DFT results

PET-MAD-S 1.6 (machine-learned potential) run on VW2Si3C6 in P3m1, trigonal finished: volume = 11.2 Å³ per atom
OFR2 run on Zr6Al2BC in Fm-3m, cubic, 1 + 1 superlattice finished: volume = 18.7 Å³ per atom
DFT-PBEsol run on ordered TiSe0.5S0.5 in P-6m2, hexagonal, 1 + 1 superlattice finished: volume = 15.3 Å³ per atom
DFT-PBEsol run on gallium vanadate in P2/c, monoclinic finished: volume = 9.6 Å³ per atom
PET-MAD-S 1.6 (machine-learned potential) run on ordered Ba0.5Sr0.5CuGe2 in Amm2, orthorhombic, 1 + 1 superlattice finished: volume = 21.6 Å³ per atom
HSE03 run on MgNbFeCo in P4/nmm, tetragonal, 1 + 1 superlattice finished: volume = 13.2 Å³ per atom
DFT-PBEsol run on ordered Mg0.5Zn0.5O in P3m1, trigonal, 1 + 1 superlattice finished: volume = 11.8 Å³ per atom
DFT-PBEsol run on Zr4Mn3Rh in P4/mmm, tetragonal finished: volume = 16.0 Å³ per atom
DFT-r2SCAN run on delafossite AgAlO2 in R-3m finished: volume = 11.0 Å³ per atom; vs measured: AgAlO2 (P63/mmc): volume 11.09 Å³/atom (diffraction)
r2SCAN+D3(BJ) run on Po3P2 in R-3m, rhombohedral finished: volume = 27.4 Å³ per atom
DFT-HSE06 run on ordered Ba0.5Ca0.5O2 in Cmmm, orthorhombic, 1 + 1 superlattice finished: volume = 14.6 Å³ per atom
PET-MAD-S 1.6 (machine-learned potential) run on CaCuAuSn2 in P2/c, 2 + 2 superlattice finished: volume = 22.8 Å³ per atom
MACE-MPA-0 (machine-learned potential) run on ordered K0.5Rb0.5GdSeS in P2/m, monoclinic, 1 + 1 superlattice finished: volume = 29.7 Å³ per atom
HISS run on CaLaCu2Ge4 in Amm2, orthorhombic finished: volume = 19.6 Å³ per atom
DFT-PBEsol run on manganese tungstate in P2/c, monoclinic (remark: not the ground state) finished: volume = 11.2 Å³ per atom; vs measured: volume 11.58 Å³/atom (diffraction)
SevenNet-l3i5 (machine-learned potential) run on RbBrCl2 in R-3m, rhombohedral finished: volume = 33.4 Å³ per atom